{"formula": "ordered La4PtSeTe0.5S1.5", "sg": "C2/m, no. 12", "xc": "DFT-PBEsol", "volume [Å3/atom]": 26.8}
{"formula": "La2FeAlO6", "sg": "I4/m, no. 87", "xc": "HISS", "remark": "not the ground state; doubtful", "electron effective mass m* [m₀]": 2.31}
{"formula": "Ni8B3C", "sg": "P422", "xc": "DFT-r2SCAN", "volume [Å3/atom]": 8.5}
{"formula": "Mg4IrRhSn2", "sg": "P-6m2, no. 187", "case": "substitutional Ni impurity at the Rh site, substituted fraction x = 1/4", "xc": "HSEsol", "DOS near EF (about ±0.4 eV) [states/eV per atom]": 0.255}
{"formula": "ordered Hf0.8Zr0.2S0.2Se1.8", "sg": "P3m1, no. 156", "case": "neutral vacant Se site (site 3 of 9), 45-atom host supercell", "xc": "r2SCAN+D3(BJ)", "average outward movement of the atoms coordinating the defect site [Å]": 0.330, "largest displacement magnitude among host-lattice atoms [Å]": 0.352}
{"formula": "Cs3PdH5", "sg": "P4/mbm, no. 127", "case": "neutral He interstitial, 36-atom host supercell", "xc": "DFT-HSE06", "theoretical maximum bandgap in the neighbourhood of the Fermi energy [eV]": 3.197, "theoretical energy gap between occupied and unoccupied states [eV]": 3.197}
{"formula": "ordered Rb1.5K0.5AuSb", "sg": "Pm, no. 6", "case": "substitutional Na impurity at the Rb site (site 1 of 3), substituted fraction x = 1/12", "xc": "DFT-HSE06", "theoretical maximum bandgap in the neighbourhood of the Fermi energy [eV]": 1.487, "theoretical energy gap between occupied and unoccupied states [eV]": 1.487}
{"formula": "Mg2Cd3STe4", "sg": "Imm2", "case": "(100) surface, 6.7 Å film", "xc": "DFT-HSE06", "EA [eV]": 3.32}
{"formula": "SrMg3SnN4", "sg": "Cm, no. 8", "case": "(010) surface plane, t_film = 3.4 Å", "xc": "DFT-HSE06", "theoretical Eg [eV]": 1.30}
{"formula": "BaCdOSe", "sg": "P63mc", "xc": "vdW-DF2", "theoretical maximum bandgap in the neighbourhood of the Fermi energy [eV]": 1.594, "theoretical energy gap between occupied and unoccupied states [eV]": 1.594}
{"formula": "Au3Ag2In", "sg": "P2/m, no. 10", "case": "(001) surface plane, t_film = 19.2 Å", "xc": "DFT-r2SCAN", "DOS near EF (about ±0.2 eV) [states/eV per atom]": 0.283}
{"formula": "Ba6Sr8Ca", "sg": "R-3", "case": "(10-11) surface, 8.6 Å film", "xc": "TASK", "work function Φ [eV]": 1.91}
{"formula": "Zr2Ni7", "sg": "C2/m", "xc": "DFT-r2SCAN", "E_form [eV atom⁻¹]": -0.41, "lab value": "formation enthalpy -365.4 kJ/mol, or -0.4208 eV/atom (298 K, direct synthesis calorimetry)"}
{"formula": "ordered Ta2.5Nb0.5Rh", "sg": "P-4m2, no. 115", "xc": "DFT-r2SCAN", "length of lattice vector a [Å]": 5.149, "c-axis lattice parameter [Å]": 5.121}
{"formula": "Ag7Zn2Ga2", "sg": "Imm2", "xc": "DFT-PBEsol", "volume [Å3/atom]": 16.2}
{"formula": "ScMnRh6", "sg": "Pmmm, no. 47", "case": "neutral Sc-on-Mn antisite, 32-atom host supercell", "xc": "DFT-HSE06", "total magnetic moment per cell [μ_B]": 4.352, "highest spin moment of any atom [μ_B]": 4.252}